Computed values

| Compound | Symmetry | Case | Theory | Result | observed |
|---|---|---|---|---|---|
| CaAs | P6̄2m | - | r2SCAN | lattice constant a 7.871 Å; lattice constant c 5.926 Å; density 3.604 g/cm³; mean distance to the nearest neighbour 2.774 Å; shortest distance from As to its first shell of neighbours 2.501 Å; longest distance from As to its first shell of neighbours 2.558 Å | a = 7.858, c = 5.921 Å (diffraction) |
| MnAu6Ag2 | C2/m | -1.2% biaxial strain in the (100) plane | r2SCAN | lattice constant a 9.333 Å; lattice constant b 4.001 Å; lattice constant c 8.650 Å; density 15.70 g/cm³; mean distance to the nearest neighbour 2.852 Å; shortest distance from Ag to its first shell of neighbours 2.868 Å | - |